Computed values

In$_{3}$Sb$_{5}$O$_{12}$ in I$\bar{4}$3m
functional: HSE06
calculated direct gap E$_{g}$^dir: 3.55 eV

O4PdPr2 in Cmce, No. 64
functional: HSE06
remark: 4f levels left out
calculated direct gap E$_{g}$^dir: 1.53 eV
calculated band gap with SOC: 1.43 eV

Li2SnSe3 in C2/m
functional: r2SCAN
net spin moment: 0.00 Bohr magnetons per atom

GaZnLuO$_{4}$ in P2/m
functional: r²SCANh, of the electrons alone, at long wavelengths
birefringence: 0.021
index of refraction: 1.928

In2SbTe in P4/mmm
functional: r²SCAN+rVV10
mean atomic volume: 28.5 Å3/atom

Ru$_{2}$Ge in Pnma
functional: r2SCAN
G-modulus: 98 GPa
modulus of elasticity: 259 GPa

Ga$_{2}$Sc$_{4}$O in Fd$\bar{3}$m, temperature: 300, grain: 20
functional: PBEsol
remark: without scattering by electrons; metallic, and in good metals electrons carry most of the heat; the lattice part leaves out scattering by electrons, so may be too high
largest eigenvalue of the κ$_{l}$ tensor at 300 K (Peierls–Boltzmann equation, DFT-PBEsol): 2.27 W/mK
average lattice thermal conductivity of the isotopically pure crystal at 300 K (BTE, PBEsol): 2.27 W/mK
κ$_{lat}$ (a axis, 300 K, PBEsol BTE): 2.27 W/mK
lattice thermal conductivity along the b axis at 300 K from the Boltzmann transport equation with PBEsol: 2.27 W/mK
c-axis lattice thermal conductivity at 300 K (BTE, PBEsol): 2.27 W/mK

bismuth diselenide in C2/m
functional: rev-vdW-DF2
ρ$_{calc}$: 7.31 g/cc
energy above the convex hull of competing phases: 25 meV atom⁻¹

Ge$_{3}$As$_{2}$P in C2/m
functional: HSE06
E$_{f}$: -0.05 eV atom⁻¹

LiNiTiO4 in C2/c
functional: r²SCAN+U
mean atomic volume: 10.0 Å3/atom

α-quartz-type iron phosphate
functional: r2SCAN
largest site-resolved magnetic moment: 3.76 Bohr magnetons
μ$_{0M}$: 0.00 T
energetic preference for ferromagnetism over the lowest-lying alternative ordering: -24 meV per magnetic atom
experimental value: FePO4 (Pnma): ordered moment 4.15 μB (for Fe, at 2 K, by neutron diffraction, on a powder)

BeRuMo in Ima2
functional: r²SCAN+rVV10
ρ$_{calc}$: 9.46 g/cc
energy above the convex hull of competing phases: 1 meV atom⁻¹
E$_{coh}$: 5.76 eV atom⁻¹
total DOS at the Fermi energy: 0.69 per eV per atom

PdPbCl$_{6}$ in R$\bar{3}$m
functional: HSE06
calculated direct gap E$_{g}$^dir: 1.75 eV
calculated band gap with SOC: 1.72 eV

orthorhombic silver indium sulfide
functional: strained cells' stresses (r²SCAN)
longitudinal elastic constant supplied to AMSET: 78 GPa

Al$_{9}$Ir$_{3}$Pr$_{2}$ in Cmcm, (001) surface
functional: r2SCAN
γ$_{surf}$: 1.62 J m-2

BeRhCa in P4/nmm
functional: vdW-DF3-opt2
E$_{f}$: -0.46 eV atom⁻¹